* Nb2Ga (space group I4/mmm): r2SCAN Debye temperature from elastic constants 367.5 K
* In4PAs3 (space group Amm2): PBEsol polycrystalline shear modulus in the Voigt-Reuss-Hill approximation 27.20 GPa, E_VRH 70.55 GPa, VRH Poisson's ratio 0.297, Vickers hardness (empirical model) 4.107 GPa, longitudinal sound speed in the polycrystalline material 4.181 km s⁻¹, polycrystalline shear wave velocity 2.246 km s⁻¹
* MgRuGa intermetallic (space group Cmcm, #63): PET-OMat-S (machine-learned potential) formation energy per atom -0.23 eV atom⁻¹
* BaGe2 (barium germanide) (space group P6/mmm, #191): HSEsol density of states N(E) averaged over approximately E_F ± 0.2 eV 0.422 states/eV per atom, ⟨v_F⟩ 7.166 10⁵ m/s, relative energy E_rel (reference: I41/amd structure) 48.65 meV per atom
* Ta4RhAl intermetallic (space group I422, #97): optB86b-vdW density of states N(E) averaged over approximately E_F ± 0.2 eV 0.940 states/eV per atom
* As4SO7 (space group P-1), at 6 GPa: sX-LDA calculated band gap 2.94 eV
* Fe7Ge (iron germanide) (space group I4/mmm, #139): PET-OMat-S (machine-learned potential) formation energy per atom 0.02 eV atom⁻¹
* ordered Ti1.5Zr0.5BiP (space group P3m1, #156), P3m1-ordered, unlike-pair fraction 27%: HSE06 density of states N(E) averaged over approximately E_F ± 0.4 eV 0.355 states/eV per atom
* ordered BaAl1.5Ga0.5Se4 (space group Pm, #6): HSE06 calculated band gap 3.63 eV
* ordered HgGa0.5Al0.5Cl2 (space group Cm, #8): LMBJ hole effective mass (harmonic mean over directions) 0.184 m₀
* TaNbN (space group P4/nmm): PBEsol calculated band gap 0.00 eV
* Y3Ni2Ag3 (space group P-62m): LAK calculated band gap 0.00 eV
* C3H6S (space group P21/c), at 3 GPa: LDA (remark: doubtful) hole effective mass (harmonic mean over directions) 1.949 m₀
* CaZn2Sn2 intermetallic (space group I4/mmm, #139): r2SCAN calculated band gap 0.00 eV
* MgCoMn2B (magnesium cobalt manganese boride) (space group P4/mmm, #123): PET-OMat-S (machine-learned potential) C44 48.25 GPa, VRH Poisson's ratio 0.258, longitudinal sound speed in the polycrystalline material 5.891 km s⁻¹, polycrystalline shear wave velocity 3.364 km s⁻¹, Debye temperature from elastic constants 478.8 K
* gamma-MnS (space group P63mc), at 0.5 GPa: PBEsol+SOC (remark: not the ground state) density of states N(E) averaged over approximately E_F ± 0.2 eV 0.509 states/eV per atom, largest atomic spin magnetic moment 4.259 Bohr magnetons, maximum on-site orbital magnetic moment (absolute value) 0.004 Bohr magnetons [expt.: MnS (wurtzite, P63mc) at ambient pressure: ordered moment = 5 μB (for Mn)]
* C48H20Cl4 (space group P-1, #2), under 4 GPa: LC-ωPBE calculated band gap 6.17 eV
* NbNi2Rh3Al2 intermetallic (space group P3m1, #156), at the lattice parameters of NbNi2Cu3Al2: MS-B86bl density of states N(E) averaged over approximately E_F ± 0.2 eV 0.665 states/eV per atom
* SmSF (space group P4/nmm, #129): HSEsol magnetization M 1.67 μB per atom
* VMoP2 (vanadium molybdenum phosphide) (space group P63/mmc, #194): PBEsol+DMFT calculated band gap 0.00 eV
* ordered Rb0.5Na0.5PbSb0.25As0.75 (space group Cm, #8), (001) biaxial strain, ε = -1%: PBEsol mean atomic volume 31.9 Å^3/atom
* TiFe2Ga (space group Fm-3m): r²SCAN-L mean atomic volume 12.2 Å^3/atom [expt.: volume = 12.54 Å³/atom (diffraction)]
* PdZn2Al (space group P63/mmc): OFR2 mean atomic volume 15.1 Å^3/atom
* Zr5Cd2C3 (space group R-3m): HSE06 mean atomic volume 17.3 Å^3/atom